Simulation summary

We ran RPA on RPBE's orbitals, for r2SCAN's lowest face on CsCl-type VTc and found that its surface energy γ (RPA) is 3.43 J/m².
We ran r2SCAN meta-GGA on BaCaSi (barium calcium silicide) (Pnma) and found that its cell volume per atom is 33.1 Å3/atom.
When CaCuAs (calcium copper arsenide) (P6_3/mmc) is calculated with r2SCAN meta-GGA, the E_ads(H) − E_ads(Cl) (r2SCAN) is 1.79 eV.
We ran r2SCAN+rVV10 on KMo3Te3 (potassium molybdenum telluride) (P6_3/m) and found that its bulk modulus B is 36 GPa.
When a Ni interstitial (Ni_{i}) in Zn2GaO2N (Cmc2_1) is calculated with the study of a defect (r2SCAN, against HSE06's band edges), the mid-gap defect formation energy in the most favourable chemical-potential limit is 3.46 eV and the midgap interstitial formation energy E_form relative to the elemental phase is 2.36 eV.
We ran HSE06, as a correction to r2SCAN+rVV10 on a (001) slab of stannite Cu2ZnGeS4 (I-42m) and found that its ionization energy (HSE06) is 5.29 eV and its EA (HSE06, most stable surface) is 3.61 eV.
We ran HSE06 hybrid DFT on Y3InO6 (yttrium indium oxide) (Ia-3) and found that its calculated lowest direct bandgap is 4.09 eV and its calculated band gap in the presence of spin-orbit coupling is 4.01 eV. Experimentally, Y1.5In0.5O3 (alloy, Ia-3) has a band gap of 4.7 eV (film, UV-vis transmission).
When Sc3PbC (scandium lead carbide) (Pm-3m) is calculated with r2SCAN meta-GGA, the total magnetic moment per atom is 0.00 μ_B/atom.
When the (301) surface of Cu8Ga (I4/mmm) is calculated with r2SCAN+rVV10, the work function φ is 4.95 eV.
We ran r2SCAN meta-GGA on La3B2N3 (P2/m) (remark: another defect is cheaper) and found that its minimum site-exchange energy of two unlike atoms is 6.56 eV.
We ran r2SCAN meta-GGA on Pt4Au5 intermetallic (I4/mmm) and found that its total magnetic moment per atom is 0.00 μ_B/atom.
When a (211) slab of CaIn2Se4 (calcium indium selenide) (Fddd) is calculated with r2SCAN+rVV10, the surface formation energy is 0.50 J/m².
We ran HSE06 hybrid DFT on HgCd2S3 (mercury cadmium sulfide) (Cc) and found that its calculated energy gap is 1.49 eV.
When a (21-31) slab of SrRh3Ge2 (strontium rhodium germanide) (P6/mmm) is calculated with r2SCAN+rVV10, the work function φ is 4.05 eV.
When Pt3In7 intermetallic (Im-3m) is calculated with DFT (PBEsol), the shear modulus is 49 GPa and the Young's modulus is 127 GPa.
We ran r2SCAN meta-GGA on TaV2C (tantalum vanadium carbide) (Cmcm) and found that its shear modulus is 164 GPa and its Young's modulus is 410 GPa.